GGA-PBEsol gives BaTeCl6 (space group C2) a calculated bandgap of 2.01 eV.
DFT-LDA gives SnGe (space group F-43m) a bulk elastic modulus of 56 GPa.
PBE0-1/3 gives AgBC4PN3 (space group R3m) ([11-20] axis strained by +2.4%, remaining dimensions unchanged) a calculated bandgap of 6.47 eV.
RPA@r2SCAN predicts that AsInS2 (space group R3m) has a formation energy per atom of -0.22 eV/atom.
DFT-LDA predicts that V2Cr2Al5 (space group Immm) (biaxially strained by -1% in the (001) plane) has a magnetization M of 0.00 Bohr magnetons per atom.
HSE predicts that NaBeAs (space group P4/nmm) (remark: doubtful: two programs disagree under PBEsol) has an average electron effective mass of 0.45 m_e.
r²SCAN gives CaRh3Ge2 (space group P6/mmm) (-2% [0001] uniaxial strain) a mean ε_trans of 0.769 %.
TASK predicts that PbTiGeO5 (space group C2/c) (pressurized to 16 GPa) has an onset of the high-absorption region (α ≥ 10/μm) of 3.360 eV, a reflectance R at λ = 589 nm of 15.34 %, an optical constant n at 589 nm of 2.288, an extinction coefficient κ (λ = 589 nm) of 0.000, an optical constant n at 193 nm of 2.195 and an extinction coefficient κ (λ = 193 nm) of 0.645.
r2SCAN+D3(BJ) predicts that C4F6 (space group R-3m) has an atomic volume of 13.6 A^3/atom.
GW (G0W0 from r2SCAN) predicts that C4H3F2N (space group Pbca) (pressurized to 2 GPa) has a calculated bandgap of 5.91 eV.
HSE gives Cu4Hg2SiGeS4Se4 (space group P1) (biaxially strained by -0.8% in the (010) plane) an atomic volume of 21.2 A^3/atom.
GGA-PBEsol gives Ga2AlAs2P (space group Imm2) (remark: without LO-TO splitting) a highest Γ-point phonon frequency of 417 1/cm.
r2SCAN+D3(BJ) predicts that AuCl3 (space group P21/c) (pressurized to 8 GPa) has an atomic volume of 20.2 A^3/atom. When AuCl3 (P21/c) at ambient pressure is measured, the volume is 26.81 Å³/atom (diffraction).
r²SCAN predicts that V4Co4Zn3Cu (space group I4mm) (on the lattice of V4Ru4Zn3Cu) (remark: doubtful) has a calculated bandgap of 0.00 eV.
vdW-DF2 gives MnCu4Hg5 (space group P4/mmm) ((001) biaxial strain, ε∥ = +2.4%, ε⊥ = 0) a magnetization M of 0.39 Bohr magnetons per atom.
HSE predicts that KTaO3 (space group Pm-3m) (started as Pm-3m) has an atomic volume of 12.7 A^3/atom. Experiment gives it a volume of 12.69 Å³/atom (298 K, diffraction).
HSE gives tetragonal tungsten bronze K3Li2Nb5O15 (space group P4/mbm) an atomic volume of 12.6 A^3/atom.
HSE predicts that chalcopyrite ZnGeP2 has a calculated bandgap of 1.96 eV. When ZnGeP2 (I-42d) is measured, the band gap is 2.2 eV (chalcopyrite, 0 K, direct).
GGA-PBEsol predicts that Ba2Pt4GeSb3 (space group P-4m2) has an atomic volume of 22.9 A^3/atom.
PET-OMat-S (machine-learned potential) gives SrAu3Ga2 (space group P6/mmm) an atomic volume of 21.2 A^3/atom.
GGA-PBEsol predicts that Ac2HfN2S2 (space group I4/mmm) (remark: without LO-TO splitting) has a highest Γ-point phonon frequency of 532 1/cm.
HSE06+BSE gives Mg2PbO4 (space group C2/m) a median of the optical transition energies of 7.237 eV.
GGA-PBEsol gives Rb2VF4 (space group I4/mmm) (spins up-up-down) a largest atomic spin magnetic moment of 2.630 μB and an energy relative to the ferromagnetically initialized solution of -36.10 meV per V atom.
BLYP predicts that Ir3Te4 (space group R-3m) (biaxially strained by -1.6% in the (11-20) plane) has a density of states N(E) averaged over approximately EF ± 0.2 eV of 0.899 states/eV per atom.
r²SCAN gives Mg3ZnV2O8 (space group R-3m) (+1.2% [0001] uniaxial strain) an atomic volume of 10.4 A^3/atom.
r²SCAN predicts that 8H-SiC ((11-20) biaxial strain, ε∥ = -2.4%, ε⊥ = 0) has a directional harmonic mean hole mass ⟨1/mh*⟩⁻¹ of 0.578 m_e, a strain energy per atom of 23.48 meV/atom and a mean in-plane stress σ∥ (positive = tensile) of -15.76 GPa. In the lab, unstrained SiC (6H, P63mc) shows a hole mass of 1 m_e.
GGA-PBEsol gives BaBiAsO6 (space group P312) an average electron effective mass of 0.47 m_e.
GGA-PBEsol predicts that VMnIrRh (space group Pmmm) (remark: doubtful) has a magnetization M of 0.41 Bohr magnetons per atom.
MACE-MPA-0 (machine-learned potential) predicts that BaCrMoO6 (space group Cm) (remark: doubtful: it relaxed to a cell whose proportions differ from the given one's by over 8%; without LO-TO splitting) has a highest Γ-point phonon frequency of 882 1/cm.
N12 gives Ta2Fe3Co (space group P63/mmc) a calculated bandgap of 0.00 eV.
GGA-PBEsol predicts that Ag2AlGaS4 (space group I-42m) has a C13 of 64.88 GPa, a C33 of 104.5 GPa, a C44 of 28.19 GPa, a Poisson's ratio from the Hill-averaged bulk and shear moduli of 0.364, a polycrystalline longitudinal elastic wave velocity vl of 4.838 km/s and an aggregate shear-wave velocity VS of 2.235 km/s.
GGA-PBEsol predicts that Y2Mo2O7 (space group Fd-3m) ((001) biaxial strain, ε∥ = +2%, ε⊥ = 0) has a magnetization M of 0.36 Bohr magnetons per atom.